1. Au2 Ir4 Na1 Sc5 (space group P4/mmm, #123): r2SCAN meta-GGA bulk elastic modulus 111 GPa
2. Bi6 Cs2 Pb5 Ti9 (space group R-3m, #166): r2SCAN+rVV10 bulk elastic modulus 46 GPa
3. Be1 O4 Te1 (space group I-4, #82): r2SCAN meta-GGA heat of formation -1.5 eV atom⁻¹
4. TlBaSnTaO6 (space group F-43m): a calculation of effective masses (r2SCAN on HSE06's structure, without spin-orbit coupling) m*_DOS,e 0.78 m₀, m*_DOS,h 7.26 m₀, avg. mh* 1.15 m₀, smallest splitting between the lowest and next conduction bands near the conduction band minimum 0.70 eV, smallest principal value of the conduction-band effective mass tensor 0.38 m₀, electron effective mass in the heaviest direction 0.38 m₀
5. RbTiO3 (space group C2/m): r2SCAN meta-GGA elastic shear modulus 27 GPa, elastic modulus 67 GPa
6. copper(I) perrhenate (space group P-43m, #215): r2SCAN+U+rVV10 volume per atom 13 Å3/atom
7. Cs2AgCl3 (space group Pnma): HSE06 hybrid DFT calculated bandgap energy 4.6 eV
8. pyrochlore lanthanum stannate: r2SCAN meta-GGA bulk elastic modulus 173 GPa; vs expt.: bulk modulus 190 GPa (polycrystal, ultrasonic resonance)
9. C1 N2 Sn1 (space group Cm, #8): r2SCAN+rVV10 heat of formation 0.2 eV atom⁻¹
10. Na6 S8 Si1 W1 (space group I-4, #82): HSE06 hybrid DFT calculated bandgap energy 1.9 eV
11. Al1 C1 N1 Si1 (space group P3m1, #156): r2SCAN meta-GGA heat of formation -0.9 eV atom⁻¹
12. Ba18 Bi1 O48 V11 (space group Cm, #8): r2SCAN meta-GGA net magnetization 0.0 Bohr magnetons per atom